DFT results

At the DFT (r2SCAN) level, half-Heusler YPtSb shows a bulk modulus B of 108 GPa.

At the DFT-PBEsol level, the (310) surface of antiperovskite Er3TlC [Pm-3m] shows a surface formation energy of 1.6 J m-2.

According to DFT (r2SCAN), ordered Mg0.5Zn0.5O [No. 166] has a LTC in the direction of easiest heat flow at room temperature from the phonon Boltzmann equation at the r2SCAN level of 12.19 W m-1 K-1 and a lattice thermal conductivity enhancement on isotopic purification at room temperature (r2SCAN) of 2.62 %.

At the DFT-PBEsol level, Nb3Pd [No. 65] shows a magnetization M of 0.0 μB per atom.

According to r2SCAN+rVV10, the (100) rock-salt PaN surface has a surface formation energy of 2.2 J m-2.

At the r2SCAN+rVV10 level, Ga2SnTe [I-42d] shows a LTC in the direction of easiest heat flow at room temperature from the phonon Boltzmann equation at the r2SCAN level of 9.73 W m-1 K-1.

According to DFT (r2SCAN), the (001) Ti3Pt2Zn surface [No. 51] has a work function Φ of 4.2 eV.

According to DFT (r2SCAN), Ca5PN5 [No. 57] has an E_f of -1.2 eV per atom.

At the HSEsol level, Ca3PbSe4 [No. 47] shows a volume of 26 A^3/atom.

According to hybrid DFT (HSE06), La2B4O9 [No. 2] has a magnetization M of 0.0 μB per atom.

According to DFT (r2SCAN), the (201) CaCd3O4 surface [No. 65] has a surface formation energy of 0.8 J m-2.

According to hybrid DFT (HSE06), α-LiAlO2 has a volume of 8 A^3/atom. As measured, LiAlO2 (P41212) has a volume of 10.43 Å³/atom (345 K, diffraction).

According to r2SCAN+rVV10, La4Ir2I3 [No. 164] has a calculated VBM–CBM gap of 0.0 eV.

At the hybrid DFT (HSE06) level, ordered RaZr0.25Ti0.75O3 [No. 107] shows a magnetization M of 0.0 μB per atom.

According to AMSET without the carriers' screening of phonons (r2SCAN's bands fitted to HSE06's, with spin-orbit coupling), AlSiCN [No. 31] (temperature: 600, bands: hse06, carriers: holes, doping: 19) has a Seebeck coefficient calculated with AMSET at 600 K and a hole concentration of 10¹⁹ cm⁻³ of 354 uV/K, a (S²σ)_max for hole doping (AMSET, T = 600 K) of 7.0 μW/(cm K²), a peak thermoelectric power factor (PF) for holes along the most favorable axis calculated with AMSET at 600 K of 14.6 μW/(cm K²), an AMSET p-type PF_best/PF_worst at 600 K and the optimal doping for the best axis of 47.9 and a figure of merit zT at 600 K and optimal hole doping, using an assumed value of κl of 0.36.

According to DFT (r2SCAN), FeRhS4 [No. 14] has a bulk modulus B of 135 GPa.